Q: What does PBEsol give for Zn₃LaSi (space group P4mm)?
A: The formation energy is -0.4 eV per atom.

Task: estimate the PET-MAD-S 1.6 (machine-learned potential) result for AgCsPo (space group P4/nmm) ((001) in-plane biaxial strain of +2%).
Answer: volume 39 Å³ per atom

Q: What does HSE06+D3(BJ) give for C₂HgN₂ (space group I4̄2d) (under an applied pressure of 0.5 GPa) (remark: without LO-TO splitting)?
A: The highest zone-center phonon is 2322 cm⁻¹.
In experiments on C2HgN2 (I-42d) at ambient pressure, the highest zone-centre phonon is 2194 cm⁻¹ (infrared spectroscopy).

Task: estimate the r2SCAN result for orthorhombic Ni₂BaP₄.
Answer: volume 18 Å³ per atom

Task: estimate the PBEsol result for CaSc2ZrO6 (space group R-3).
Answer: lowest optical phonon at the zone centre (negative if imaginary) 136.9 cm⁻¹, mean electronic relative permittivity 3.986, long-wavelength refractive index (mean over directions) 1.997 and birefringence (extraordinary less ordinary index) -0.321

Q: What does r2SCAN give for CaCd7O8 (space group P3m1)?
A: The elastic constant C13 is 90.99 GPa, the elastic constant C33 is 82.52 GPa, the elastic constant C44 is 21.26 GPa, the Poisson's ratio (Hill average) is 0.424, the longitudinal speed of sound in a polycrystal is 4.289 km/s and the transverse speed of sound in a polycrystal is 1.556 km/s.

Task: estimate the HSE06 result for Al₅Ga₂As₂Sb₅ (space group R3m).
Answer: calculated band gap 1.0 eV

Task: estimate the PBEsol result for GaPt₇ (space group Fm3̄m).
Answer: formation energy -0.2 eV per atom

Task: estimate the PET-OMat-S (machine-learned potential) result for Ga₄CuAu (space group P4/mmm).
Answer: formation energy -0.2 eV per atom

Q: What does r2SCAN give for VAs2 (space group C2/m)?
A: The shear modulus (Hill average) is 100.9 GPa, the Young's modulus (Hill average) is 240.2 GPa, the Poisson's ratio (Hill average) is 0.191, the longitudinal speed of sound in a polycrystal is 6.169 km/s, the transverse speed of sound in a polycrystal is 3.813 km/s and the elastic Debye temperature is 496.6 K.

Q: What does r2SCAN+rVV10 give for La4Al3GaO12 (space group P-1)?
A: The volume is 11 Å³ per atom.

Task: estimate the MS2 result for BiNa₂H (space group I4mm).
Answer: formation energy -0.1 eV per atom